DFT results

Compound; Symmetry; experiment; Method; Result
BaPd2BiSb; P4/nmm, No. 129; -; r2SCAN meta-GGA; "degree of current spin polarization (negative when minority-spin dominated) 0.0 %; lowest Drude plasma frequency in any crystal direction 1.73 eV; largest principal plasma frequency 4.57 eV; electron mean free path–resistivity product λρ_0 19.0 10⁻¹⁶ Ω m²; resistivity–mean free path product along the most favorable axis 13.8 10⁻¹⁶ Ω m²; worst-axis ρλ product 77.8 10⁻¹⁶ Ω m²"
NbAg4S2; P321, No. 150; -; r²SCAN+rVV10, from the optical spectrum; Drude plasma frequency 3.36 eV
TlAlF4; I4/mcm; -; HSE06 hybrid DFT; magnetic moment 0.00 μ_B/atom
ScHf3CN3; Pm-3m; -; r2SCAN meta-GGA; "volumetric mass density 11.22 g cm⁻³; atomization energy per atom 7.48 eV per atom; electronic DOS g(EF) 0.22 per eV per atom"
L12-ordered AgAu3; -; -; PBEsol with the coupling to phonons; Sommerfeld constant γ 3.07 mJ/(mol K²)
SrCd2Ge2; I4/mmm, No. 139; -; PBEsol with the coupling to phonons; Sommerfeld constant γ 10.13 mJ/(mol K²)
LaNiCuGe2; I-4m2; -; phonons alone in PBEsol, at 300 K; electron mean free path at 300 K 8.3 nm
K2Ag3BH4; R3, No. 146; -; r²SCAN+rVV10; magnetic moment 0.00 μ_B/atom
InGeCl3; R3m, No. 160; -; G₀W₀@r²SCAN; "smallest vertical quasi-particle gap at the G₀W₀ level with an r²SCAN reference 2.82 eV; lowest direct bandgap relative to the fundamental bandgap (one-shot GW from r2SCAN) 0.00 eV"
CsRbCoH5; P21/m; -; DFT (PBEsol); computed band gap 0.86 eV
Tl2MoO4; P-1, No. 2; Tl2MoO4 (P-3m1): volume 19.68 Å³/atom (350 K, diffraction); r²SCAN+rVV10; V/N 18.2 A^3/atom
La2Ga2Te; P63/mmc; -; linear response in PBEsol; electron-phonon coupling parameter λel-ph 0.15